Calculated properties

Cl<sub>6</sub>HgMnNa<sub>2</sub> (R3, No. 146) by PET-OMat-S (machine-learned potential) => E<sub>f</sub> -1.38 eV atom⁻¹
antifluorite lithium sulfide (Fm-3m, No. 225) by PET-OMat-S (machine-learned potential) => volume 15.4 Å3/atom [experimental value: volume = 15.62 Å³/atom (diffraction)]
Cu<sub>4</sub>Ga<sub>2</sub>N (I4<sub>1</sub>/amd, No. 141) by PET-MAD-S 1.6 (machine-learned potential) (remark: doubtful: it relaxed to a cell whose proportions differ from the given one's by over 8%) => bulk modulus 121 GPa
GeIrTa (P4/nmm, No. 129) by HISS => computed energy gap 0.00 eV [experimental value: GeIrTa (cubic half-Heusler (LiAlSi-type), F-43m): band gap = 1.64 eV (ceramic, 300 K, UV-vis diffuse reflectance)]
Cl<sub>2</sub>Ge<sub>2</sub>O<sub>2</sub>Zn (C2/m, No. 12) by rev-vdW-DF2 => volume 17.6 Å3/atom
Co<sub>6</sub>PtRh (P-6m2, No. 187) by HISS => computed energy gap 0.00 eV
C<sub>10</sub>H<sub>4</sub>F<sub>3</sub>NO<sub>2</sub>S (P2<sub>1</sub>/c, No. 14), at 4 GPa by rVV10 => volume 9.3 Å3/atom [experimental value: C10H4F3NO2S (P21/c) at ambient pressure: volume = 11.35 Å³/atom (120 K, diffraction)]
calcium thioaluminate (I4/m, No. 87) by DFT (PBEsol) => volume 22.8 Å3/atom